Computed values

formula, space group, case, theory, remark, result, measured
SbTe2, C2/m, on the lattice of AsTe2, GGA-PBEsol, without LO-TO splitting, highest zone-center phonon frequency 162 cm-1, -
Lu2AgC, R-3m, -, mBEEF, -, calculated band gap 0.0 eV, -
W2VB4, Immm, -, HSEsol, -, calculated band gap 0.0 eV, -
MgCdTeS, Pm, -, r2SCAN+D3(BJ), -, volume 29 Å³/atom, -
barium hexafluoroiridate(IV), R-3m, -, r²SCAN, without LO-TO splitting, highest zone-center phonon frequency 623 cm-1, -
WFe2Ni, P4/mmm, -, r²SCAN, -, calculated band gap 0.0 eV, -
SrTe, P63/mmc, -1.2% uniaxial strain along [11-20], r²SCAN, -, volume 38 Å³/atom, -
Ti3GaN, P4/mbm, -, r²SCAN, -, density of states within about 0.4 eV of the Fermi level 0.730 states/eV per atom; shear modulus (Hill average) 65.14 GPa; Young's modulus (Hill average) 173.9 GPa; elastic constant C11 306.6 GPa; elastic constant C12 97.78 GPa; elastic constant C13 135.7 GPa, -
TiMo2AlC2, P63/mmc, -, GGA-PBEsol, -, formation energy -0.5 eV/atom, -
Ca3SeC3, Cmmm, under uniaxial strain of +0.5% in the [010] direction, GGA-PBEsol, -, volume 21 Å³/atom, -
Sb2S2Se, R-3m, -, HSE12, -, calculated band gap 1.0 eV, "Sb2S2Se (alloy, Pnma): band gap 1.42 eV (film, optical transmission)"
Ba2F5, Ibam, -, optB88-vdW, -, density of states within about 0.4 eV of the Fermi level 1.055 states/eV per atom, -